Compound  Space group  Case  measured  Functional  Remark  Result
cubic ZnTe  F$\bar{4}$3m  (110) surface plane, 10.7 Å thick  ionisation energy = 5.76 eV ((110) face)  hybrid DFT (HSE06)  -  ionization energy 5.65 eV
PtNi2Cu2Al5  P3m1  -  -  SCAN  -  density of states within about 0.2 eV of the Fermi level 0.302 states/eV per atom
monoclinic ordered W$_{0.5}$Mo$_{0.5}$O$_{3}$  Pm  2D sheet, 1 layer thick  -  optB88-vdW  doubtful  electron affinity 7.73 eV
cubic VCoSi  F$\bar{4}$3m  -  -  SevenNet-l3i5 (machine-learned potential)  -  shear modulus (Hill average) 41.05 GPa; Young's modulus (Hill average) 116.0 GPa; elastic constant C11 270.5 GPa; elastic constant C12 197.6 GPa; elastic constant C44 44.42 GPa
MgZn5O6  C2  -  -  rigid-ion Morse (force field)  without LO-TO splitting  highest zone-center phonon frequency 631 cm-1
orthorhombic ordered Zr$_{1.5}$Ti$_{0.5}$N  Amm2  neutral Vac$_{\mathrm{Zr}}$ center (site 1 of 2), 24-atom supercell  -  DFT-PBE  -  density of states within about 0.4 eV of the Fermi level 0.643 states/eV per atom
tetragonal SrN$_{2}$  I4/mmm  (100) surface plane, 13.5 Å thick  -  DFT (LDA)  -  surface energy 0.97 J/m2
titanite-type MnSi$_{2}$O$_{5}$  -  Al$_{\mathrm{Si}}$ center (4-fold site), on 1 of 8 sublattice sites  -  DFT-PBEsol  -  net spin moment of the cell 19 μB; largest spin moment on one atom 3.889 μB
orthorhombic Co$_{3}$B  Pnma  (001) surface plane, 6.5 Å thick  -  PET-OMat-S (machine-learned potential)  -  surface energy 2.67 J/m2
orthorhombic TiGeSi  F222  -  -  optB88-vdW  -  density of states within about 0.2 eV of the Fermi level 0.362 states/eV per atom
tetragonal Ga$_{2}$Al$_{2}$SbAs$_{3}$  P$\bar{4}$m2  Si$_{\mathrm{Sb}}$ center, on 1 of 4 sublattice sites  -  DFT-PBEsol  -  lattice constant a 4.064 Å; lattice constant c 11.66 Å; mean distance from the doped site to its 4 nearest neighbours 2.451 Å; change in volume per atom -1.559 %
AlB2-type NbB$_{2}$  -  (11$\bar{2}$0) surface plane, 7.7 Å thick  -  DFT-PBEsol  -  mean distance to the nearest neighbour 1.971 Å; distance between the film's outermost nuclei 6.181 Å; shortest distance between two atoms 1.724 Å
orthorhombic TaNbAsP  Imm2  (010) surface plane, 6.8 Å thick  -  DFT-PBEsol  -  mean distance to the nearest neighbour 2.500 Å; distance between the film's outermost nuclei 5.583 Å; shortest distance between two atoms 2.456 Å
monoclinic FeTi$_{2}$S$_{2}$Se$_{2}$  C2/m  -  -  DFT-PBE  doubtful: it includes the strain energy of another functional's geometry  formation energy -0.99 eV/atom
monoclinic Nb$_{2}$Si$_{3}$C$_{5}$  Cm  neutral Vac$_{\mathrm{Si}}$ center (site 1 of 2), 30-atom supercell  -  DFT (r2SCAN)  -  density of states within about 0.4 eV of the Fermi level 0.286 states/eV per atom
monoclinic ZrO$_{2}$  P2$_{1}$/c  (010) surface plane, 5.2 Å thick  ZrO2 (phase not stated): electron affinity = 2.07 eV  vdW-DF-cx  -  electron affinity 1.31 eV